Computed values

Br6Cs2LiSb (P4/mmm, #123) / revPBE+D3(BJ) / formation energy per atom -1.50 eV per atom
CsCl-type InRh (Pm-3m, #221) / LDA / average DOS within approximately ±0.2 eV of the Fermi level 0.606 states/eV per atom / mean magnitude of the group velocity on the Fermi surface 3.882 10⁵ m/s / direction-averaged Drude plasma frequency 4.804 eV / direction-averaged resistivity scaling figure of merit (ρ0λ) 12.11 10⁻¹⁶ Ω m²
CdCl6HgK2 (P4/mmm, #123), P = 3 GPa / PBEsol / a-axis length 5.070 Å / cell length c 10.17 Å / ρ 3.837 g/cc / average nearest-neighbor distance ⟨dNN⟩ 2.731 Å / shortest Hg nearest-neighbour distance 2.535 Å / largest Hg–ligand distance in the first coordination shell 2.577 Å
W / PBEsol / θD from elastic constants 377.3 K; vs lab value: Debye temperature = 312 K (298 K)
InN7Sc6 (C2/m, #12), +2.25% [010]/[100] shear strain / MACE-MPA-0 (machine-learned potential) / E_strain 2.894 meV/atom / tangential stress 3.537 GPa
As2Ga3P (Pmm2, #25), under biaxial strain of +3% in the (100) plane, other dimensions fixed / PBEsol (remark: doubtful: the gap is so narrow that the bands may be inverted) / effective mass of electrons 0.03 m₀
chalcopyrite AgGaSe2 / PBEsol / bulk modulus 61 GPa; vs lab value: bulk modulus = 59.8 GPa (chalcopyrite)
AuCrS2 (R-3m, #166) / PW91 (remark: doubtful: it includes the strain energy of another functional's geometry) / formation energy per atom -0.49 eV per atom
GeSi3Ti3V (Pm, #6) / PET-OMat-S (machine-learned potential) / V/N 14.8 Å³ per atom
D022 Al3Nb, (001) plane strained biaxially by +2.25% / MACE-MPA-0 (machine-learned potential) / E_strain 17.74 meV/atom / ⟨σ∥⟩ (tension positive) 7.784 GPa
MgO2Zn (P3m1, #156), +2% axial strain in the [0001] direction / HSE03 / theoretical Eg^dir 3.006 eV; vs lab value: MgO2Zn (alloy, P63mc): band gap = 4.5 eV (film)
NbSTe3W (P3m1, #156) / r²SCAN+rVV10 / formation energy per atom -0.43 eV per atom
Ge2NiPd (Pmn21, #31), uniaxial ε_[001] = +4.5%, ε⊥ = 0 / PBEsol / average DOS within approximately ±0.2 eV of the Fermi level 0.317 states/eV per atom / E_strain 16.95 meV/atom / uniaxial stress (tension positive) 7.697 GPa
C4SiSn3 (P-43m, #215), under biaxial strain of +2.4% in the (001) plane, other dimensions fixed / HSE06 / theoretical Eg^dir 2.123 eV
Ga2SeTe (P-6m2, #187), P = 4 GPa / r²SCAN+D3(BJ) / min. optical phonon freq. at Γ (imag. as negative) 32.40 1/cm
Ge4Si5Sn (R3m, #160), (0001) plane strained biaxially by +0.8% / PET-OMAD-S (machine-learned potential) / V/N 22.6 Å³ per atom